Simulation summary

Calculations on NbZrHf2O8 (#115) with r²SCAN (remark: doubtful) yield a density of electronic states g(E) within roughly 0.4 eV on either side of the Fermi level of 0.257 states/eV per atom.
With vdW-DF-cx, we obtain for HfN (#194) a density of states at the Fermi level of 0.275 states/eV per atom.
With GGA-PBEsol, we obtain for Y6CoBr10 (P-1) (-3% uniaxial strain along [100]) (remark: doubtful: the cells may differ in a second way, such as a distortion that only some of them made, so their differences needn't come from the stated change) a magnetic moment per atom of 0.06 Bohr magnetons per atom.
With GGA-PBE, we obtain for wurtzite MgTe (#186) (-1% (0001) biaxial strain) a wavenumber of the lowest-lying optical phonon at the Brillouin zone centre (negative if imaginary) of 38.46 cm^-1, a mean electronic dielectric constant ε_∞ of 5.547, a directionally averaged long-wavelength refractive index of 2.355 and a birefringence Δn (n_e − n_o) of 0.027.
Calculations on HfZr2TiSi4 (#25) with MACE-MPA-0 (machine-learned potential) yield a formation energy from the elements of -0.53 eV atom⁻¹.
Calculations on SnGe3Se2Te2 (#12) with MACE-MPA-0 (machine-learned potential) yield a formation energy from the elements of -0.19 eV atom⁻¹.
With MACE-MPA-0 (machine-learned potential), we obtain for SnLa3 (#221) a formation energy from the elements of -0.50 eV atom⁻¹.
In the lab, H4SnN2F2 (C2/m) shows a = 10.702, c = 5.05 Å (powder diffraction, on the paper's own axes). With r2SCAN+D3(BJ), we obtain for H4SnN2F2 (#12) a cell length a of 10.64 Å, a b-axis length of 3.263 Å, a c lattice constant of 4.972 Å, a theoretical density of 3.806 g/cm^3, an average nearest-neighbor distance of 1.310 Å and a β (conventional cell) of 107.5 deg.
With GGA-PBE, we obtain for ZnLaPO (#129) (+1% (100) biaxial strain) a wavenumber of the lowest-lying optical phonon at the Brillouin zone centre (negative if imaginary) of 52.64 cm^-1.
Calculations on Zn4S3Se (#6) (uniaxially strained by +1.5% along [001]) with r²SCAN yield a distance from S to its farthest first-shell neighbor of 2.362 Å and a mean transverse normal strain of -0.411 %.
With GGA-PBEsol, we obtain for Ga4In4As7Sb (#38) (uniaxially strained by -1.6% along [100]) a calculated band-gap energy of 0.00 eV.
Calculations on Ti2SnPb3O9 (#8) with r²SCAN (remark: without LO-TO splitting) yield an ω_max(Γ) of 793 cm^-1.
With GGA-PBEsol, we obtain for RuBiO3 (#160) a cell length a of 5.737 Å, a c lattice constant of 6.603 Å, a theoretical density of 9.479 g/cm^3 and an average nearest-neighbor distance of 2.047 Å.
With r²SCAN, we obtain for a 2D sheet of SbTe2 a work function Φ of 5.21 eV.
Calculations on GaCu2Ag3Ni2 (#47) (9 GPa) with GGA-PBE yield an atomic volume of 13.3 Å3/atom.
Calculations on ReWS3Te (#11) with vdW-DF-C09 yield a formation energy from the elements of -0.65 eV atom⁻¹.
Calculations on Hg2PBr (#160) (-1.5% (0001) biaxial strain) with PBE+D3(BJ) yield a strain perpendicular to the (0001) plane of 0.898 %.
Calculations on SrPbZr2O6 (P4/mmm) (on the lattice of SrCaZr2O6) with HSE06@PBE yield a calculated band-gap energy of 4.55 eV.
As measured, unstrained FeCrO3 (alloy, R-3c) has a band gap of 1.67 eV (diffuse reflectance at room temperature). With PW91, we obtain for FeCrO3 (#155) (+2.25% equibiaxial strain in (11-20), other strain components zero) a calculated minimum direct band gap of 0.548 eV.
Calculations on AlGaSc2Se6 (#146) with GGA-PBEsol yield a formation energy from the elements of -1.13 eV atom⁻¹.
With Stillinger-Weber (force field), we obtain for Zn2HgCdSe4 (#156) (remark: without LO-TO splitting) an ω_max(Γ) of 321 cm^-1.
With r2SCAN+D3(BJ), we obtain for GaCuI4 (#10) (6 GPa) a cell length a of 6.187 Å, a b-axis length of 3.853 Å, a c lattice constant of 6.647 Å, a theoretical density of 6.717 g/cm^3, an average nearest-neighbor distance of 2.725 Å and a minimum first-shell distance around Cu of 2.730 Å.
Calculations on Na4MgCu (I422) with WC yield a density of electronic states g(E) within roughly 0.2 eV on either side of the Fermi level of 0.415 states/eV per atom.
As measured, SiC (4H, P63mc) has a band gap of 3.26 eV (below 5 K). Calculations on 10H-SiC (P3m1) with PBE0@PBE yield a calculated band-gap energy of 3.58 eV.
Experiment gives FeNi3 (Pm-3m) a volume of 11.14 Å³/atom (diffraction). With PET-OMat-S (machine-learned potential), we obtain for FeNi3 (#166) an atomic volume of 11.0 Å3/atom.
Calculations on In4TeSe2S (P3m1) with r2SCAN+rVV10 yield an atomic volume of 30.3 Å3/atom.
In experiments on SnO2 (P42/mnm), the volume is 11.92 Å³/atom (diffraction). Calculations on SnO2 (#87) with GGA-PBEsol yield an atomic volume of 15.2 Å3/atom.
In the lab, TiMgO3 (R-3) shows a longitudinal speed of sound of 8.38 km/s (ilmenite structure, polycrystal), a transverse speed of sound of 4.49 km/s (ilmenite structure, polycrystal) and a Debye temperature of 687 K (from elastic constants, from the density and sound velocities measured by Liebermann). Calculations on geikielite (TiMgO3) (#148) with rigid-ion Morse (force field) yield a single-crystal elastic constant C44 of 56.61 GPa, a ν_VRH of 0.293, a longitudinal acoustic velocity (polycrystalline average) of 8.454 km/s, a polycrystalline transverse sound velocity of 4.571 km/s and a Debye temperature from elastic constants of 692.1 K.
With GGA-PBEsol, we obtain for SnGeSb4Te8 (Cm) a cell length a of 13.60 Å, a b-axis length of 6.032 Å, a c lattice constant of 12.18 Å, a theoretical density of 6.260 g/cm^3, an average nearest-neighbor distance of 2.882 Å and a β (conventional cell) of 115.5 deg.
With DFT-LDA, we obtain for Ga5N2As3 (#44) (3 GPa) an atomic volume of 16.7 Å3/atom.
With GGA-PBEsol, we obtain for Al2InScO6 (#146) a calculated band-gap energy of 3.47 eV.
Calculations on AlGaIn2N4 (#8) (uniaxially strained by -1% along [100]) with GGA-PBE yield an atomic volume of 13.4 Å3/atom.